DFT results

* PbCd2Te3 [C2/c, #15]: PET-OMAD-S (machine-learned potential) (remark: without LO-TO splitting) top optical phonon 120 cm-1
* skippenite (Bi2Se2Te) [R-3m], +1.2% uniaxial strain along [0001]: PET-MAD-S 1.6+D3(BJ) (machine-learned potential) volume 30.9 Å³/atom; vs lab value: unstrained Bi2Se2Te (R-3m): volume 29.43 Å³/atom (diffraction)
* pyrite-type SiN2, uniaxially strained by -1.2% along [001]: r²SCAN theoretical band gap 5.80 eV
* HfMo2SnS8 [P2/m, #10], at 4 GPa: rev-vdW-DF2 density of states within about 0.4 eV of the Fermi level 0.314 states/eV per atom